Computed values

Compound & Space group & Case & experimental value & Functional & Remark & Result \\
\hline
CuAu-ordered silver indium diselenide & - & - & AgInSe2 (I-42d): highest zone-centre phonon = 219 cm⁻¹ (single crystal, polarised far-infrared reflectivity at room temperature) & MACE-MPA-0+D3(BJ) (machine-learned potential) & without LO-TO splitting & ω_max(Γ) 198 cm-1 \\
LaScGeI2 & - & ultrathin sheet & - & DFT-PBEsol & - & E_f -1.28 eV per atom \\
ordered Mg0.25Zn0.75O & P3m1 & - & Mg0.25Zn0.75O (alloy, wurtzite, P63mc): band gap = 3.8 eV (film, 300 K, optical absorption) & GW (G₀W₀@PBE) & - & calculated lowest direct band-gap energy E_dir 2.536 eV \\
Mg2GeZnS4 & P4mm & - & - & DFT-r2SCAN & - & unit cell dimension a 3.694 Å; c-axis length 10.46 Å; density 3.663 g/cm3; mean distance to the closest neighbouring atom 2.549 Å; minimum first-shell distance around Ge 2.542 Å; maximum distance from Ge to its first-shell neighbors 2.789 Å \\